fcc platinum | DFT (LDA) | theoretical band gap E_g 0.00 eV; vs measured: band gap 0 eV (a metal, no gap)
Rb4AlGa3Si2Ge2 (space group Imm2), +2.4% uniaxial strain along [001], other dimensions held | r2SCAN50 (remark: doubtful: the k-mesh, or the interpolation on it, may be too coarse) | theoretical band gap E_g 2.37 eV
Cl6Cs2CuPd (space group #139) | HISS | theoretical band gap E_g 0.00 eV
zinc-blende AlP (space group F-43m), -1% biaxial strain in the (110) plane | r2SCANh | theoretical band gap E_g 2.27 eV; vs measured: unstrained AlP (F-43m): band gap 2.45 eV (300 K, indirect absorption edge)
magnesium indium sulfide (space group #111) | r2SCAN+D3(BJ) | theoretical band gap E_g 2.26 eV
CTe2 (space group Pa-3), at 3 GPa | r2SCAN-L | theoretical band gap E_g 0.79 eV
tantalum pentoxide (space group #59), -3% uniaxial strain along [010] | MN15 | theoretical band gap E_g 5.71 eV; vs measured: unstrained Ta2O5 (orthorhombic): band gap 4.1 eV
MgY3N (space group Pmmm) | HSE12s | theoretical band gap E_g 0.00 eV
Mg2NiSi (space group #194) | DFT-HSE06 | theoretical band gap E_g 0.00 eV
HgZn3Se2Te2 (space group P3m1), +1.5% uniaxial strain along [11-20] | TPSSh | theoretical band gap E_g 0.41 eV
AlCMoTa (space group #187) | HSEsol | theoretical band gap E_g 0.00 eV
RhZr2 (space group #140) | DFT-HSE06 | theoretical band gap E_g 0.00 eV; vs measured: band gap 0 eV (a metal, no gap)
Cl6In2RbSc (space group #146) | DFT-HSE06 | theoretical band gap E_g 4.30 eV
Cu2HfSe3 (space group #11) | M06-SX | theoretical band gap E_g 1.34 eV
SiTiV (space group #129) | WC | theoretical band gap E_g 0.00 eV
S3Se2Sn3Te (space group #156) | HSE06+D3(BJ) | theoretical band gap E_g 0.00 eV